1. C22H17N in C2, at 2 GPa: HSE06+D3 theoretical minimum direct energy gap 3.655 eV
2. C6H14O5 in #5, at 1.5 GPa: r²SCAN+D3(BJ) harmonic mean of the directional hole effective masses 2.110 m₀
3. ZnV2O4 in #141: PBEsol+DMFT maximum long-time d-shell magnetic moment in the paramagnetic phase 1.892 Bohr magnetons, largest instantaneous d-shell magnetic moment 2.131 Bohr magnetons
4. In5Te6 in #12: LDA DOS within ~0.4 eV of E_F 0.317 states/eV per atom
5. Ni3Ga in #139, -0.75% uniaxial strain along [110]: r²SCAN+rVV10+SOC (remark: doubtful: the average over energy may be far from the value at the Fermi level itself, and can even change the other way) DOS within ~0.2 eV of E_F 1.314 states/eV per atom
6. AgLa2O3H in #71: rVV10 theoretical electronic band gap 0.00 eV
7. CaSnBi2O8 in #44: MACE-MPA-0+D3(BJ) (machine-learned potential) V/N 14.1 Å³ per atom
8. FeCo3Ni3 in #8: MACE-MPA-0 (machine-learned potential) (remark: without LO-TO splitting) ω_max(Γ) 244 cm^-1
9. KBe2BO3F2 in #167: HSE theoretical minimum direct energy gap 8.187 eV; vs observed: KBe2BO3F2 (R32): optical gap 9.7 eV (7 K, lowest)
10. AgCu2MnSe4 in Aem2: HSE largest local magnetic moment (spin contribution) 4.118 Bohr magnetons
11. In2AlSbAs2 in #164: PET-OMAD-S (machine-learned potential) lowest zone-centre optic mode frequency (negative when imaginary) 61.67 cm^-1
12. Ga4In3N7 in R3m: HSE density ρ 8.021 g/cm³, nearest-neighbor distance averaged over all atoms 2.181 Å, length of lattice vector a 3.108 Å, lattice parameter c 53.55 Å, average In-site bond length (6 nearest neighbors) 2.274 Å